Formula & Symmetry & System & Theory & Remark & Result & measured \\
\hline
orthorhombic CuMnVO$_4$ & Cmcm & - & r2SCAN+U+rVV10 & - & calculated band gap 1.82 eV & - \\
orthorhombic Cs$_3$AuSn$_4$ & Pmmn & start: r²SCAN, carriers: electrons & G0W0@r2SCAN, with spin-orbit coupling where it matters, averaged at 300 K & - & mean electron mass by G0W0 0.52 mₑ & - \\
triclinic V$_4$O$_5$F$_7$ & P1 & - & r2SCAN+U & - & bulk modulus 34 GPa & - \\
scheelite-type dysprosium niobate & - & - & r2SCAN meta-GGA & - & volume 12.3 Å³/atom & - \\
orthorhombic NbRuB$_3$ & Cmcm & - & r2SCAN meta-GGA & - & volume 9.4 Å³/atom & - \\
GeSiO4 & I-4 & - & G0W0@r2SCAN, before the exciton & - & calculated band gap by G0W0, before the exciton 8.63 eV & - \\
rhombohedral La$_2$CuFeO$_6$ & R$\bar{3}$ & - & HSEsol & - & net magnetic moment 0.30 μB/atom & - \\
nickelskutterudite (NiAs$_3$) & Im$\bar{3}$ & - & PBEsol+DMFT at 600 K with a fixed double counting, paramagnetic & - & paramagnet's gap by DMFT 0.0 eV; mass enhancement by DMFT 1.14; electronic heat capacity coefficient γ by DMFT, per formula unit 6.8 mJ/(mol K²); largest instantaneous local moment along one axis by DMFT 1.03 μB; paramagnet's largest lasting local moment along one axis by DMFT 0.10 μB & - \\
cubic ZrNi$_4$Sn & F$\bar{4}$3m & - & r2SCAN meta-GGA & - & density 9.11 g/cm³; energy above competing phases 29 meV/atom; cohesive energy 4.95 eV/atom; states at Fermi level 0.83 per eV per atom & - \\
(0001) trigonal Ta$_3$Fe$_8$Ga surface & P3m1 & - & r2SCAN meta-GGA & - & surface energy 2.15 J/m2 & - \\
LaCo3CuC & P6/mmm & - & r2SCAN meta-GGA & - & net magnetic moment 0.05 μB/atom & - \\
rhombohedral K$_2$Pb(OH)$_6$ (potassium hexahydroxoplumbate(IV)) & R$\bar{3}$ & - & the RPA on the volume (on r2SCAN's orbitals) & - & volume by the RPA 10.88 Å³ per atom & - \\
cubic CsAlO$_2$ (cesium aluminate) & Fd$\bar{3}$m & - & r2SCAN meta-GGA & - & volume 16.8 Å³/atom & volume 16.60 Å³/atom (diffraction) \\
Ti5Zn2Ga & I4/mmm & - & r2SCAN meta-GGA & - & density 5.76 g/cm³; energy above competing phases 12 meV/atom; cohesive energy 3.94 eV/atom; states at Fermi level 0.64 per eV per atom & - \\
tetragonal Ti$_4$Ir$_3$ & I4/mmm & - & r2SCAN meta-GGA & the magnetic order is undecided & net magnetic moment 0.10 μB/atom & - \\
orthorhombic FeB (iron monoboride) & Cmcm & u: 6.6, double counting: fixed, bands: r2scan, kelvin: 600 & r2SCAN+DMFT at 600 K with U = 6.6 eV and a fixed double counting & - & magnetic ions' share of the states at the poorer edge of the gap by DMFT, taken as 0 if there is no gap or a wide band sets it 0.00 % & - \\
tetragonal LaPt$_2$Si$_2$ & P4/nmm & - & the RPA on formation and cohesion (on r2SCAN's orbitals) & - & formation energy by the RPA -1.09 eV per atom & - \\
monoclinic Y$_3$ONS$_2$ & C2/m & - & r2SCAN meta-GGA & - & net magnetic moment 0.00 μB/atom & - \\
monoclinic CuGeO$_3$ (copper germanate) & P2$_1$/c & - & r2SCAN+U & - & bulk modulus 181 GPa & CuGeO3 (Pmma): bulk modulus 40 GPa (energy-dispersive synchrotron X-ray diffraction) \\
rhombohedral ScGeSe$_3$ & R$\bar{3}$ & - & r2SCAN meta-GGA & - & bulk modulus 23 GPa & - \\
Mg3P2 & Ia-3 & (110) surface & r2SCAN meta-GGA & - & surface energy 0.85 J/m2 & - \\
Pb2HfZrO6 & Cm & - & r2SCAN meta-GGA & with spin-orbit coupling & energy above competing phases 48 meV/atom & - \\
CsDy2Ag3Te5 & Cmcm & - & r2SCAN+rVV10 & 4f moments left out & net magnetic moment 0.00 μB/atom & - \\
orthorhombic CaBi$_2$O$_5$ & Pbca & - & r2SCAN meta-GGA & - & density 7.27 g/cm³; energy above competing phases 8 meV/atom; cohesive energy 4.28 eV/atom & - \\